With PBEsol, we obtain for TaZr₂SiC₄ in No. 156 a ΔE_f of -0.03 eV atom⁻¹.

With HSE06+D3(BJ), we obtain for a Cd_{Ga} center (site 2 of 4) in Ga₄Se₃S in No. 187 (doped with 12.5% cadmium) a theoretical widest gap in the density of states around E_F of 1.282 eV and a theoretical energy separation between the highest filled and lowest empty states of 0.000 eV.

With PBEsol, we obtain for NaO(112̄0) surface in No. 194 (film thickness 7.4 Å) an ionization potential (IP) of 2.82 eV.

When undoped GaP (F-43m) is measured, the band gap is 2.24 eV (300 K). With DD-r²SCANH, we obtain for Ta substituting for Ga in zinc-blende GaP in F-43m (1 in 16) (remark: doubtful) a theoretical widest gap in the density of states around E_F of 1.313 eV.

Calculations on Bi₂AgO₃F in No. 11 with r2SCAN yield a m_e* of 0.81 m0.

As measured, TiO2 (Pbcn) has an optical gap of 3.18 eV (nanostructure, roughly, taken as an indirect gap, at an unstated temperature, by EELS and diffuse reflectance, on a nanocrystalline powder). With HSE06, we obtain for columbite TiO₂ a theoretical widest gap in the density of states around E_F of 4.238 eV and a theoretical energy separation between the highest filled and lowest empty states of 4.238 eV.

With HSE06, we obtain for ZnNiCoZr(110) surface in No. 216 (film thickness 6.3 Å) an electronic DOS in a window of about ±0.2 eV centered on the Fermi energy of 0.480 states/eV per atom.

With HSE12s, we obtain for VNb₃B₄ in No. 7 (remark: doubtful: it includes the strain energy of another functional's geometry) a ΔE_mix vs. I41/amd VB and I41/amd NbB of 55.04 meV atom⁻¹.

When Cr3Si (Pm-3n) is measured, the formation enthalpy is -30 kcal/mol (298 K). With revTPSS, we obtain for A15 Cr₃Si (remark: doubtful: it includes the strain energy of another functional's geometry) a ΔE_f of -0.39 eV atom⁻¹.

Calculations on a sheet of HfZr2NbS8 in C2/m (1 layer) with rev-vdW-DF2 yield an electronic DOS in a window of about ±0.2 eV centered on the Fermi energy of 0.334 states/eV per atom.

With r²SCAN+rVV10, we obtain for InZrHf₂C in No. 123 an electronic DOS in a window of about ±0.4 eV centered on the Fermi energy of 0.497 states/eV per atom.

Calculations on a Hf_{Zr} center in AgZr₂Se₄ in No. 141 (site fraction 1/8) with HSE06 yield a substitution energy E_sub of 0.16 eV.

With HSE06+D3(BJ), we obtain for an isolated sheet of Bi₂Eu₃S₄F₄ in No. 139 (layer count 2) a magnetic moment of 1.59 μ_B/atom.

With HSE06, we obtain for TiAl3-type Ni₃Ta(100) surface (film thickness 5.4 Å) (remark: doubtful: it includes the strain energy of another functional's geometry) a γ_surf of 2.97 J m⁻².

Calculations on an O_{C} center in AlTi₃C in No. 221 (site fraction 1/8) with r2SCAN yield an electronic DOS in a window of about ±0.4 eV centered on the Fermi energy of 0.738 states/eV per atom.

Calculations on Na substituting for Li (6-fold site) in Li2MgCoF6 in R3 (1 in 8) with r²SCAN+rVV10 yield a cell spin magnetic moment of 12 μB and a largest on-site spin moment of 2.692 μB.

With r2SCAN, we obtain for a Ba_{Sr} center in Sr₄SbAs in No. 123 (site fraction 1/16) an electronic DOS in a window of about ±0.4 eV centered on the Fermi energy of 0.471 states/eV per atom.

With r2SCAN, we obtain for Rh8Al5Ga3 in P1 a theoretical energy band gap of 0.00 eV.

With PBEsol, we obtain for Mg5PbGe6O18 in P1 (middle pair) (remark: doubtful: the reference from which the result counts may be unsound) an energy of the pair relative to the two isolated defects of -1.142 eV.

With MACE-MPA-0 (machine-learned potential), we obtain for delta-Al₃Pd₂(112̄0) surface (film thickness 8.4 Å) a γ_surf of 1.21 J m⁻².

With PBEsol, we obtain for a neutral Bi vacancy in TiPd6Bi in P4/mmm (32-atom cell) an electronic DOS in a window of about ±0.4 eV centered on the Fermi energy of 0.540 states/eV per atom.

Calculations on Cr₅W(100) surface in No. 12 (film thickness 8.6 Å) with optPBE-vdW yield an electronic DOS in a window of about ±0.2 eV centered on the Fermi energy of 0.964 states/eV per atom.

Calculations on a (010) surface slab of AlAg₂Mn₂S₆ (ca. 10 Å thick, in the ordered crystal's own setting, outermost S sites occupied by Te) with PBEsol yield a workfunction of 4.83 eV.

With rev-vdW-DF2, we obtain for Sc5As4Se in Immm (remark: doubtful: it includes the strain energy of another functional's geometry) a ΔE_f of -1.51 eV atom⁻¹.